First-principles data

We ran PBEsol on lanthanum lutetium oxide (space group #31) and found that its bulk modulus B_0 is 135 GPa.

When BaCl₃S₃Sr₂Tl₃ (space group #8) (biaxially strained by +2% in the (001) plane) is calculated with r²SCAN, the largest Sr–ligand distance in the first coordination shell is 2.994 Å and the out-of-plane strain normal to (001) is -1.937 %.

We ran HLE17 on BeSTeZn (space group #8) (remark: doubtful) and found that its hole effective mass (harmonic mean over directions) is 0.429 m₀.

We ran PET-OMat-S (machine-learned potential) on SSeZn₂ (space group #8) and found that its formation energy from the elements is -0.75 eV per atom.

When SSeTi₃ (space group #63) (at the lattice parameters of Zr₃SeS) is calculated with PBEsol (remark: without LO-TO splitting), the maximum zone-center phonon frequency (no LO-TO splitting) is 378 cm^-1.

When CoNNi₂Ti (space group #123) is calculated with HSE06 (remark: doubtful), the maximum local spin moment is 1.713 Bohr magnetons.

When InN₂ZnZr₄ (space group #187) is calculated with SevenNet-0 (machine-learned potential), the elastic stiffness c44 is 47.62 GPa, the Poisson's ratio (Hill) is 0.352, the v_L (polycrystal) is 5.155 km s⁻¹, the transverse sound velocity v_t of the polycrystalline aggregate is 2.461 km s⁻¹ and the Debye temperature from elastic constants is 320.0 K.

When Ag₂PbTe₄Zn (space group #121) (pressure: 3 GPa) is calculated with optB88-vdW (remark: without LO-TO splitting), the maximum zone-center phonon frequency (no LO-TO splitting) is 192 cm^-1.

When Ge₂HfSi₆Ti₂Zr (space group #5) is calculated with HSE06, the computed band-gap energy is 0.00 eV.

We ran r²SCAN+D3(BJ) on BiMg₂O₆P (space group #63) and found that its orientationally averaged electronic relative permittivity ε_r,∞ is 3.303 and its zero-frequency electronic refractive index (directional average) is 1.817.

When HgPbSn₂Te₄ (space group #10) is calculated with PBEsol (remark: doubtful), the density of states N(E) averaged over approximately E_F ± 0.2 eV is 0.323 states/eV per atom.

We ran r²SCAN+rVV10 on OSc₆Sn₂ (space group #164) and found that its formation energy from the elements is -1.20 eV per atom.

When boron nitride (space group #42) is calculated with GFN1-xTB (tight binding), the mean atomic volume is 9.3 Å³ per atom. In the lab, BN (F-43m) shows a volume of 5.91 Å³/atom (diffraction).

We ran HSE06 on BaGe₆Pt₂Sr (space group #38) (ε_[001] = -1.5%, uniaxial) and found that its computed band-gap energy is 0.00 eV.

We ran LDA on Ag₂F₈LaSc (space group #139) (remark: doubtful: it includes the strain energy of another functional's geometry) and found that its energy of mixing ΔE_mix (reference states: LaAgF₄ and ScAgF₄, both in space group P4/mmm) is 11.64 meV atom⁻¹.

When PtCu3 (space group Pm-3m) (+2% uniaxial strain along [110]) is calculated with r²SCAN+rVV10, the computed band-gap energy is 0.00 eV. In experiments on unstrained PtCu3 (ordered L1_2, Pm-3m), the band gap is 0 eV (metallic, no gap).

When AgAlHfPd (space group #216) is calculated with r²SCAN+SOC, the density of states N(E) averaged over approximately E_F ± 0.2 eV is 0.379 states/eV per atom and the average Fermi velocity is 5.347 10⁵ m/s.

When AgPd₂Y (space group #123) is calculated with HSE06, the elastic stiffness c13 is 69.29 GPa, the elastic stiffness c33 is 178.8 GPa, the elastic stiffness c44 is 44.05 GPa and the Poisson's ratio (Hill) is 0.339.

When CsHgLiSe₂ (space group #119) is calculated with PET-OMat-S+D3(BJ) (machine-learned potential), the arithmetic mean of the Voigt and Reuss shear moduli is 13.33 GPa, the E_VRH is 33.83 GPa, the elastic stiffness c11 is 49.51 GPa, the elastic stiffness c12 is 11.90 GPa, the elastic stiffness c13 is 16.59 GPa and the elastic stiffness c33 is 32.83 GPa.

When HfCu3 (space group Pm-3m) is calculated with rSCAN, the mean atomic volume is 14.4 Å³ per atom.

When Mg₂Ti₃ (space group #166) is calculated with MACE-MPA-0 (machine-learned potential), the lowest Γ-point phonon frequency excluding acoustic modes (imaginary reported as negative) is 117.3 cm^-1.

We ran HISS on WP2 (space group Cmc21) (+1% biaxial strain in the (001) plane) and found that its density of states N(E) averaged over approximately E_F ± 0.2 eV is 0.141 states/eV per atom, its ΔE vs. the undeformed cell is 4.215 meV atom⁻¹ and its average in-plane stress (tensile positive) is 4.615 GPa.

When As₂SSc₃ (space group #164) (biaxially strained by +1.2% in the (0001) plane) is calculated with r²SCAN, the mean atomic volume is 19.9 Å³ per atom.

We ran r²SCAN on MgO₈Zn₇ (space group #156) (biaxially strained by -1.5% in the (0001) plane) and found that its ΔE vs. the undeformed cell is 3.726 meV atom⁻¹ and its average in-plane stress (tensile positive) is -3.406 GPa.

When AgGaMg₂Te₄ (space group #121) is calculated with PBEsol (remark: without LO-TO splitting), the maximum zone-center phonon frequency (no LO-TO splitting) is 260 cm^-1.

We ran r²SCAN on InGa3P3As (space group Cm) and found that its lattice parameter a is 13.14 Å, its b-axis length is 3.966 Å, its lattice constant c is 6.901 Å, its theoretical density is 4.610 g/cm³, its mean NN distance is 2.391 Å and its ∠(a, c) of the conventional cell is 99.88 °.

When Cu₂V₃ (space group #139) is calculated with mBEEF, the density of states N(E) averaged over approximately E_F ± 0.2 eV is 0.714 states/eV per atom.

We ran HSE06+BSE on MgO₆Zn₅ (space group #164) (ε_[0001] = +0.5%, uniaxial) and found that its refractive index at λ = 589 nm from the Bethe–Salpeter equation is 2.101.

When AgAu₂Cu₅ (space group #65) is calculated with HISS, the density of states N(E) averaged over approximately E_F ± 0.4 eV is 0.206 states/eV per atom and the energy of mixing ΔE_mix (reference states: Au₃Cu₅ and Ag₃Cu₅, both in space group Cmmm) is -15.30 meV atom⁻¹.

When monoclinic Cu₂S₃Si (space group #9) (ε_[001] = +2.4%, uniaxial) is calculated with PBEsol, the ΔE vs. the undeformed cell is 3.186 meV atom⁻¹ and the applied uniaxial stress (σ > 0 for tension) is 2.523 GPa.

When HfSiTi (space group #139) is calculated with PBEsol (remark: without LO-TO splitting), the maximum zone-center phonon frequency (no LO-TO splitting) is 354 cm^-1.

We ran PBEsol on Pb₄SSe₂Te (space group #160) (remark: without LO-TO splitting) and found that its maximum zone-center phonon frequency (no LO-TO splitting) is 195 cm^-1.